Simulation summary

Calculations on AlB2-type NbB2 (P6/mmm) (+1% uniaxial strain along [0001]) with WC yield a V/N of 9 Å³/atom.
Calculations on cubic AlAu₂Hf (No. 225) with DFT (PBEsol) yield a V/N of 17 Å³/atom.
Calculations on cubic Ta (No. 229) with DFT (PBE) yield a V/N of 18 Å³/atom. When it is measured, the volume is 18.01 Å³/atom (diffraction).
Calculations on LiPt5 (P6/mmm) with DFT (r2SCAN) yield a V/N of 18 Å³/atom.
Calculations on trigonal Cd₂SrSb₂ (No. 164) with DFT (r2SCAN) yield a V/N of 31 Å³/atom. Experimentally, it has a volume of 30.04 Å³/atom (diffraction).
With DFT (PBE), we obtain for tetragonal TiPbO₃ (No. 99) (4 GPa) a V/N of 13 Å³/atom. As measured, TiPbO3 (P4mm) at ambient pressure has a volume of 12.67 Å³/atom (158 K, diffraction).
Calculations on NaLi2Sb (Fm-3m) with DFT (PBEsol) yield a V/N of 19 Å³/atom.
Calculations on tetragonal B₂NAs (No. 115) with DFT (PBEsol) yield a V/N of 9 Å³/atom.
With DFT (PBEsol), we obtain for marcasite-type RuAs2 (Pnnm) (at 6 GPa) a V/N of 16 Å³/atom. As measured, RuAs2 (Pnnm) at ambient pressure has a volume of 16.61 Å³/atom (diffraction).
Calculations on zinc-blende AlAs (F-43m) (+1.6% uniaxial strain along [001]) with revPBE yield a V/N of 24 Å³/atom. As measured, unstrained AlAs (F-43m) has a volume of 22.67 Å³/atom (diffraction).
With PET-OMat-S (machine-learned potential), we obtain for half-Heusler MgLiAs a V/N of 20 Å³/atom.
With DFT (r2SCAN), we obtain for rock-salt MgSe (No. 225) (-1.5% [110] uniaxial strain) a V/N of 20 Å³/atom.